Calculated properties

formula & symmetry & case & lab value & functional & remark & result \\
\hline
ordered Sn₀.₅Ge₀.₅O₂ & Cmmm & +3.6% shear, axes [001] and [010] & - & GGA-PBEsol & - & mean nearest-neighbour distance 1.920 Å; d_min(O–first shell) 1.883 Å; maximum distance from O to its first-shell neighbors 2.080 Å \\
IrAl & Pm3̄m & lattice parameters set to NiAl values & - & WC & - & calculated band gap 0.00 eV \\
ScFe₆Ge₆ & P6/mmm & - & - & GGA-PBE & - & net magnetic moment μ 0.84 μB per atom \\
CrMoN2 & P-6m2 & on the lattice of TiMoN2 & - & GGA-PBEsol & - & net magnetic moment μ 0.32 μB per atom \\
AlGaBi2 & P-4m2 & - & - & MACE-MPA-0 (machine-learned potential) & doubtful: it relaxed to a cell whose proportions differ from the given one's by over 8% & mean atomic volume 31.3 Å³ per atom \\
In₃GaSe₃S & P3m1 & - & - & MACE-MPA-0+D3(BJ) (machine-learned potential) & - & heat of formation -0.54 eV per atom \\
zinc-blende TaC & - & - & - & r²SCAN & - & density of electronic states g(E) within roughly 0.2 eV on either side of the Fermi level 0.322 states/eV per atom; Fermi-surface average of vF 7.565 10⁵ m/s \\
Ca₂NCl & P3̄m1 & - & - & GGA-PBE & - & density 2.747 g cm⁻³; mean nearest-neighbour distance 2.588 Å; lattice parameter a 3.621 Å; c-axis lattice parameter 6.899 Å; average distance from the Cl site to its 6 nearest neighbors 3.027 Å \\
NbW & Cmmm & at 12 GPa & - & GGA-PBE & - & density of electronic states g(E) within roughly 0.2 eV on either side of the Fermi level 0.603 states/eV per atom \\
AgCuSn & P3m1 & - & - & GGA-PBEsol & - & calculated band gap 0.00 eV \\
CuAlCl₄ & Cmmm & under 6 GPa & CuAlCl4 (P-42c) at ambient pressure: optical gap 4.39 eV (powder, diffuse reflectance) & PBE+D3 & - & calculated direct band gap 1.410 eV \\
Co₃NiSi₈ & Pmmm & (001) biaxial strain, ε = +1% & - & DFT-LDA & doubtful: the average over energy may be far from the value at the Fermi level itself, and can even change the other way & density of electronic states g(E) within roughly 0.4 eV on either side of the Fermi level 0.274 states/eV per atom \\